Relaxed structures from a DFT study of Zr on La's site in La2O3 (P-3m1)

They can include metastable forms and reference structures, such as a clean host or a free molecule. Learned potentials proposed many of the starting structures, and made any amorphous part.

A periodic cell (La23O36Zr, charge +1), relaxed in r2SCAN with forces of up to 0.17 eV/Å left:
60
Lattice="7.8705 0 -6.1266 -3.9353 6.8161 -6.1266 3.9353 6.8161 6.1266" pbc="T T T"
O 4.004 9.115 -8.378
O 5.909 5.701 -8.348
O 1.942 5.788 -8.344
La 3.943 4.553 -7.64
La 5.904 7.911 -7.585
La 2.02 8.009 -7.627
O 5.813 3.541 -6.222
O 3.949 6.877 -6.17
O 2.058 10.163 -6.195
O 5.901 10.242 -6.168
O 2.035 3.46 -6.136
O 7.82 6.726 -6.062
O -0.061 6.834 -6.059
La 3.985 2.297 -4.62
La -1.992 5.649 -4.646
La 1.952 5.641 -4.581
La 5.926 5.669 -4.625
La -0.037 8.991 -4.602
La 3.933 9.086 -4.59
La 7.875 9.088 -4.621
La 5.951 12.555 -4.64
Zr 8.023 2.353 -4.371
O 6.217 1.345 -4.136
O -0.006 4.518 -3.975
O 5.893 7.949 -3.951
O 3.969 11.375 -3.988
O 7.845 11.353 -3.951
O 7.847 4.349 -3.94
O 3.958 4.563 -3.916
O 1.96 7.917 -3.928
O -2.156 7.997 -3.946
O -0.022 2.226 -2.25
O 9.814 5.663 -2.252
O 3.951 2.267 -2.152
O 5.959 5.683 -2.159
O -0.014 9.013 -2.2
O 7.885 9.074 -2.192
O 1.969 12.474 -2.242
O 1.973 5.599 -2.075
O 3.93 9.105 -2.142
La 1.908 1.102 -1.503
La -0.08 4.468 -1.484
La 4.031 4.577 -1.519
La 1.979 7.917 -1.495
La 9.853 7.935 -1.511
La 5.916 7.972 -1.508
La -0.01 11.343 -1.545
La 3.948 11.393 -1.545
La 7.916 4.534 -1.442
O 0.031 13.464 -0.129
O 3.969 6.801 -0.045
O 7.973 6.849 0.033
O 1.917 10.242 -0.008
O 1.497 3.105 0.22
La 1.93 5.653 1.487
La 5.915 5.687 1.492
La 3.931 9.07 1.473
O 3.91 4.476 2.035
O 1.961 7.906 2.111
O 5.936 7.962 2.123
